First-principles data

compound & symmetry & case & method & remark & volume [Å³ per atom] & experimental value \\
\hline
CaAuHg3 & I4mm, no. 107 & - & DFT (PBEsol) & - & 23.9 & - \\
YLuCo2C2 & Fmmm, no. 69 & - & r2SCAN meta-GGA & - & 14.7 & - \\
MoCu2Ni & P4/mmm & - & MACE-MPA-0 (machine-learned potential) & doubtful: it relaxed to a cell whose proportions differ from the given one's by over 8% & 12.9 & - \\
TiS & P-6m2 & - & TM & - & 14.7 & TiS (R-3m): volume 14.86 Å³/atom (diffraction) \\
MnFe2Pt3 & P2/m & - & DFT (PBEsol) & not the ground state & 13.7 & - \\
Ba2Ga4Te3Se5 & Pm, no. 6 & - & r2SCAN+D4 & - & 31.3 & - \\
Co3Ga & I4/mmm, no. 139 & - & SOGGA & - & 10.9 & - \\
TiCuAl4 & I4/mmm, no. 139 & - & DFT-LDA & - & 17.8 & - \\
Sn2Si3 & R3m & - & DFT (PBEsol) & - & 25.5 & - \\
KHg2InSe4 & I222, no. 23 & - & PET-OMat-S+D3(BJ) (machine-learned potential) & - & 30.2 & - \\
ScCoSi & P4/nmm & - & HISS & - & 14.9 & - \\
zinc-blende cadmium telluride & - & -0.8% axial strain in the [110] direction & MACE-MPA-0 (machine-learned potential) & - & 36.7 & unstrained CdTe (F-43m): volume 34.01 Å³/atom (diffraction) \\
aluminum vanadate & Cmcm, no. 63 & - & DFT-LDA & - & 10.5 & - \\
LaRuC2 & Amm2 & - & r2SCAN meta-GGA & - & 15.2 & - \\
scandium(III) sulfide & R-3, no. 148 & - & PET-OMAD-S (machine-learned potential) & - & 21.1 & - \\
IrNi & Pm-3m & - & HSE06 hybrid DFT & doubtful: a missing or small moment may come from starting with too little spin, or none & 12.2 & - \\
In2Al2P3As & R3m & -1.5% biaxial strain in the (0001) plane & DFT (PBEsol) & - & 22.9 & - \\
CrMn2Pt & P4/mmm, no. 123 & - & r2SCAN meta-GGA & doubtful: it relaxed to a cell whose proportions differ from the given one's by over 8% & 15.6 & - \\
CsIrTe2 & R-3m, no. 166 & +0.75% axial strain in the [0001] direction & r2SCAN meta-GGA & - & 31.1 & - \\
GaAl2N3 & I4/mmm, no. 139 & biaxial ε_∥ = -0.8%, (001) plane & DFT (PBEsol) & - & 8.6 & - \\
Mg4VPAs6 & Cm, no. 8 & - & r2SCAN meta-GGA & - & 24.7 & - \\
Nb2Au3 & Immm, no. 71 & - & r2SCAN meta-GGA & - & 17.4 & - \\
CdCo3O4 & P-4m2, no. 115 & - & rev-vdW-DF2 & not the ground state & 12.3 & - \\
ceria (CeO2) & Fm-3m, no. 225 & - & r2SCAN+rVV10 & - & 13.3 & volume 13.20 Å³/atom (diffraction) \\